First-principles data

Q: What does r²SCAN+D3(BJ) give for LuSbCl6 (space group C2)?
A: The formation energy is -1.81 eV per atom.

Task: estimate the HSE06 result for BaTeSe$_2$ (space group P4mm).
Answer: volume 31.7 Å³ per atom

Task: estimate the PET-OMAD-S (machine-learned potential) result for ScAuZnAl (space group F$\bar{4}$3m).
Answer: volume 16.5 Å³ per atom

Task: estimate the PET-MAD-S 1.6 (machine-learned potential) result for Pd4AuCu (space group P4/mmm).
Answer: elastic constant C44 67.27 GPa, Poisson's ratio (Hill average) 0.372, longitudinal speed of sound in a polycrystal 4.145 km/s, transverse speed of sound in a polycrystal 1.872 km/s and elastic Debye temperature 255.8 K

Q: What does HSE06 give for K$_2$HfBr$_6$ (potassium hexabromohafnate) (space group C2/m)?
A: The calculated smallest direct gap is 4.429 eV.

Task: estimate the PBEsol result for CrW3Si8 (space group C222).
Answer: density of states within about 0.4 eV of the Fermi level 0.316 states/eV per atom and highest zone-centre vibration of the computed cell 451.7 cm⁻¹

Q: What does r2SCAN give for Cu2As (space group Fm-3m)?
A: The density is 7.400 g/cm³, the mean distance to the nearest neighbour is 2.451 Å, the lattice constant a is 5.660 Å and the mean distance from the Cu site to its 4 nearest neighbours is 2.451 Å.

Task: estimate the PBEsol result for Pt$_2$Au$_3$ (space group R$\bar{3}$m) (+2% (0001) biaxial strain) (remark: without LO-TO splitting).
Answer: highest zone-center phonon frequency 172 cm⁻¹

Task: estimate the r2SCAN result for Cd$_2$As$_3$P (space group C2).
Answer: highest zone-centre vibration of the computed cell 363.6 cm⁻¹ and energy of mixing from CdAs2 and CdP2 in the I4122 structure 11.75 meV/atom

Q: What does LAK give for LaScPtSi$_2$ (space group I$\bar{4}$m2)?
A: The density of states within about 0.2 eV of the Fermi level is 0.268 states/eV per atom.

Task: estimate the PBEsol result for MoSbAs (space group C2/m).
Answer: density of states within about 0.2 eV of the Fermi level 0.420 states/eV per atom, shear modulus (Hill average) 65.09 GPa, Young's modulus (Hill average) 165.3 GPa, Poisson's ratio (Hill average) 0.270, longitudinal speed of sound in a polycrystal 4.929 km/s and transverse speed of sound in a polycrystal 2.768 km/s

Q: What does MACE-MPA-0 (machine-learned potential) give for Mg$_3$Ni$_4$Pd$_2$Sb$_3$ (space group Imm2)?
A: The volume is 15.8 Å³ per atom.

Task: estimate the r2SCAN result for Sr$_3$Ca$_3$SnS$_8$ (space group R$\bar{3}$m) (ε_[11$\bar{2}$0] = -3%, uniaxial).
Answer: lattice constant a 8.154 Å, lattice constant c 20.66 Å, density 3.237 g/cm³, mean distance to the nearest neighbour 2.752 Å, shortest distance from S to its first shell of neighbours 2.607 Å and longest distance from S to its first shell of neighbours 2.990 Å

Task: estimate the r²SCAN+D3(BJ)-ATM result for K$_2$WO$_2$F$_4$ (space group C2/m).
Answer: mean electronic relative permittivity 2.537 and long-wavelength refractive index (mean over directions) 1.593

Q: What does AM05 give for NbMo$_2$ (space group Cmmm)?
A: The density of states within about 0.2 eV of the Fermi level is 0.525 states/eV per atom.

Q: What does mBEEF give for Nd$_2$PtPdP$_2$ (space group P$\bar{6}$m2) (constrained to the La$_2$PtPdP$_2$ lattice)?
A: The density of states within about 0.2 eV of the Fermi level is 1.617 states/eV per atom, the spin polarisation near the Fermi level is 88.09 % and the largest spin moment on one atom is 3.111 μB.

Task: estimate the r2SCAN result for CdSiN$_2$ (space group R$\bar{3}$m).
Answer: volume 15.6 Å³ per atom

Q: What does DSH give for MgZnS$_2$ (space group R3m) (-4.5% (0001) biaxial strain)?
A: The calculated smallest direct gap is 4.406 eV.

Q: What does r2SCAN give for AlBNP (space group Pmm2) ((010) plane strained biaxially by -3%, remaining dimensions unchanged)?
A: The density of states within about 0.2 eV of the Fermi level is 0.141 states/eV per atom, the energy relative to the unstrained cell is 24.11 meV/atom and the mean in-plane stress, positive in tension is -12.15 GPa.

Q: What does HISS give for Sn7Ge (space group I-42m)?
A: The volume is 25.9 Å³ per atom.

Task: estimate the AM05 result for L21 MnFe$_2$Si (ε_[001] = +1.5%, uniaxial).
Answer: volume 10.5 Å³ per atom
When unstrained MnFe2Si (Fm-3m) is measured, the volume is 10.92 Å³/atom (diffraction).

Task: estimate the PET-OMat-S+D3(BJ) (machine-learned potential) result for BaSr$_3$S$_4$ (space group Cmmm).
Answer: bulk modulus 49 GPa

Q: What does GFN1-xTB (tight binding) give for GaAlPAs (space group R3m) (ε_[0001] = -2%, uniaxial)?
A: The volume is 22.0 Å³ per atom.

Task: estimate the HSE06 result for LiHg$_2$BSe$_4$ (space group I$\bar{4}$) (+1.5% (001) biaxial strain).
Answer: volume 23.2 Å³ per atom

Q: What does WC give for Mg3CdS4 (space group Cmmm)?
A: The calculated band gap is 1.53 eV.

Task: estimate the PBEsol result for NiAs-type ScTe (space group P63/mmc) (-1% biaxial strain in the (11-20) plane) (remark: doubtful).
Answer: mean Fermi velocity 3.119 10⁵ m/s

Q: What does PBEsol give for Pd$_3$In (space group Pmm2)?
A: The resistivity at 300 K is 12.7 μΩ cm.

Task: estimate the PBEsol result for LaRu$_2$SiAs (space group I4mm).
Answer: density of states within about 0.2 eV of the Fermi level 0.451 states/eV per atom

Task: estimate the SevenNet-0 (machine-learned potential) result for In$_3$GaP$_3$As (space group Amm2) (+3% (001) biaxial strain).
Answer: volume 26.4 Å³ per atom

Task: estimate the r2SCAN result for TiAl$_5$Mo$_3$Ni$_3$ (space group Cmm2).
Answer: density of states within about 0.4 eV of the Fermi level 0.598 states/eV per atom and highest zone-centre vibration of the computed cell 352.7 cm⁻¹

Q: What does SevenNet-l3i5+D3(BJ) (machine-learned potential) give for Cd2SiO4 (space group C2/m)?
A: The volume is 10.9 Å³ per atom.

Q: What does optB88-vdW give for Cu3Au-type MnNi$_3$ (-0.8% (001) biaxial strain)?
A: The density of states within about 0.2 eV of the Fermi level is 1.099 states/eV per atom, the mean Fermi velocity is 2.431 10⁵ m/s, the spin polarisation near the Fermi level is 5.84 %, the largest spin moment on one atom is 3.147 μB, the energy relative to the unstrained cell is 1.077 meV/atom and the mean in-plane stress, positive in tension is -1.970 GPa.
When unstrained MnNi3 (Pm-3m) is measured, the ordered moment is 3.18 μB (powder, for Mn, ordered, W = 0.905, neutron diffraction).